{"compound": "Zn3HgW2O8", "space_group": "P1", "system": "-1.2% uniaxial strain along [001]", "method": "r2SCAN", "a [Å]": 4.804, "b lattice parameter [Å]": 6.731, "cell parameter along the c axis [Å]": 6.902, "theoretical density [g/cm^3]": 7.627, "mean nearest-neighbour distance [Å]": 1.899, "smallest first-neighbour distance of mercury [Å]": 2.361}
{"compound": "MgLi2SiSe4", "space_group": "I-42m, #121", "method": "r2SCAN", "lowest q = 0 optical phonon frequency ν_opt (minus sign if imaginary) [cm⁻¹]": 75.96}
{"compound": "TaAsO5", "space_group": "P4/nmm, #129", "system": "uniaxial strain ε = -3.6% along [110]", "method": "PBEsol", "lowest q = 0 optical phonon frequency ν_opt (minus sign if imaginary) [cm⁻¹]": -88.79, "⟨ε∞⟩": 4.337, "n∞ (orientational average)": 2.082}
{"compound": "ordered Zr0.5Ti1.5Ta", "space_group": "P4/mmm, #123", "method": "PBEsol", "in-plane ρλ product [10⁻¹⁶ Ω m²]": 6.738, "ρ0λ along c [10⁻¹⁶ Ω m²]": 9.883, "isotropic Poisson ratio (VRH)": 0.390, "aggregate compressional wave velocity VP [km/s]": 4.253, "transverse elastic wave velocity in the polycrystal [km/s]": 1.810, "Debye characteristic temperature from elastic data [K]": 233.0}
{"compound": "HfZrPtN", "space_group": "P-6m2, #187", "method": "r2SCAN", "mean atomic volume [A^3/atom]": 15.6}
{"compound": "Cd2AuAg", "space_group": "Fm-3m, #225", "method": "LDA+SOC", "mean atomic volume [A^3/atom]": 17.6, "measured": "volume = 18.35 Å³/atom (diffraction)"}
{"compound": "Li2GeMoN4", "space_group": "I-4, #82", "system": "+2% biaxial strain in (001), no Poisson relaxation", "method": "PBEsol", "remark": "without LO-TO splitting", "highest Γ-point phonon frequency [cm⁻¹]": 904}
{"compound": "CaZr2SeO8", "space_group": "Cmmm, #65", "system": "in the CaZr2TeO8 lattice", "method": "HSE06", "remark": "without LO-TO splitting", "highest Γ-point phonon frequency [cm⁻¹]": 741}
{"compound": "SrAlGaS2Se2", "space_group": "Ama2, #40", "method": "PBEsol", "⟨ε∞⟩": 5.664, "n∞ (orientational average)": 2.380}
{"compound": "Zn2AuCu", "space_group": "P4/mmm, #123", "method": "LDA", "calculated band-gap energy [eV]": 0.00}
{"compound": "Nb4WCN4", "space_group": "P-6m2, #187", "method": "PET-OMat-S (machine-learned potential)", "lowest q = 0 optical phonon frequency ν_opt (minus sign if imaginary) [cm⁻¹]": 87.75}
{"compound": "CdZnPb2Sb4", "space_group": "I-4", "method": "PET-OMAD-S (machine-learned potential)", "mean atomic volume [A^3/atom]": 33.9}
{"compound": "P3Cl", "space_group": "Cmc21, #36", "method": "r²SCAN+D3(BJ)", "mean atomic volume [A^3/atom]": 20.0}
{"compound": "Au3Cu2In", "space_group": "P-6m2, #187", "method": "PBEsol", "remark": "doubtful", "average DOS within approximately ±0.2 eV of the Fermi level [states/eV per atom]": 0.265}
{"compound": "ZrRuBr6", "space_group": "P31m, #157", "method": "rVV10", "calculated direct band gap [eV]": 1.226}
{"compound": "Mg3Zn2Se5", "space_group": "I-4m2", "method": "PET-MAD-S 1.6 (machine-learned potential)", "VRH shear modulus G [GPa]": 21.35, "aggregate Young's modulus Y (VRH) [GPa]": 56.33, "elastic tensor component C11 [GPa]": 87.99, "elastic tensor component C12 [GPa]": 23.87, "elastic tensor component C13 [GPa]": 43.04, "elastic tensor component C33 [GPa]": 72.41}
{"compound": "ordered Sr1.5Ca0.5Pt3Cu", "space_group": "R3m, #160", "method": "r²SCAN+SOC", "average DOS within approximately ±0.4 eV of the Fermi level [states/eV per atom]": 0.453}
{"compound": "ordered CsNa0.5Li0.5Se", "space_group": "P-4m2, #115", "method": "PBEsol", "maximum phonon frequency at Γ (simulation cell) [cm⁻¹]": 276.4, "mixing energy relative to CsNaSe and CsLiSe in the P4/nmm structure [meV/atom]": 22.41}
{"compound": "Rb2Na2TiTe4", "space_group": "C222, #21", "method": "r2SCAN", "remark": "doubtful", "effective mass of electrons [m_0]": 3.93}
{"compound": "ordered YSc0.5In0.5N2", "space_group": "P4mm, #99", "system": "+2% biaxial strain in (001), no Poisson relaxation", "method": "PET-MAD-S 1.6 (machine-learned potential)", "strain energy Es [meV/atom]": 12.05, "avg. in-plane stress (+ = tension) [GPa]": 6.792}
{"compound": "Zr3In", "space_group": "P63/mmc, #194", "method": "rSCAN", "formation energy [eV atom⁻¹]": -0.28}
{"compound": "BeZnSn2Sb3P", "space_group": "P1, #1", "method": "r2SCAN", "mh* (harmonic average over directions) [m_0]": 0.111}
{"compound": "CsAuClF2", "space_group": "C2/m, #12", "method": "r2SCAN", "remark": "doubtful", "effective mass of electrons [m_0]": 6.52}
{"compound": "Nb3Ru4Al", "space_group": "I4/mmm", "method": "PBEsol", "remark": "without LO-TO splitting", "highest Γ-point phonon frequency [cm⁻¹]": 327}
{"compound": "TaRuNiCu", "space_group": "Pmmm", "method": "LDA", "average DOS within approximately ±0.2 eV of the Fermi level [states/eV per atom]": 0.228, "mean Fermi speed [10⁵ m/s]": 3.796}
{"compound": "CdSbP", "space_group": "C2, #5", "system": "uniaxial strain ε = +1.5% along [100]", "method": "r2SCAN", "lowest q = 0 optical phonon frequency ν_opt (minus sign if imaginary) [cm⁻¹]": 49.33}
{"compound": "La3Y2LuSb3P3", "space_group": "Cm, #8", "method": "MACE-MPA-0 (machine-learned potential)", "remark": "without LO-TO splitting", "highest Γ-point phonon frequency [cm⁻¹]": 231}
{"compound": "L12 Al3Y", "space_group": "Pm-3m, #221", "method": "HSE06", "average DOS within approximately ±0.2 eV of the Fermi level [states/eV per atom]": 0.262, "mean Fermi speed [10⁵ m/s]": 9.225}
{"compound": "γ-Ge3N4", "space_group": "Fd-3m", "system": "-1.5% uniaxial strain along [111]", "method": "TASK", "calculated band-gap energy [eV]": 3.12}
{"compound": "delta-YH2", "space_group": "Fm-3m", "method": "HSE06", "formation energy [eV atom⁻¹]": -0.80, "measured": "formation enthalpy = -0.781 eV/atom (from hydrogen-saturated metal and H2 gas, van't Hoff plot)"}
{"compound": "ordered In0.5Ga0.5Se", "space_group": "P3m1, #156", "system": "under an applied pressure of 2 GPa", "method": "PET-MAD-S 1.6+D3(BJ) (machine-learned potential)", "lowest q = 0 optical phonon frequency ν_opt (minus sign if imaginary) [cm⁻¹]": 25.13}
{"compound": "Au2ZnSiTe4", "space_group": "I-4, #82", "method": "optPBE-vdW", "remark": "without LO-TO splitting", "highest Γ-point phonon frequency [cm⁻¹]": 303}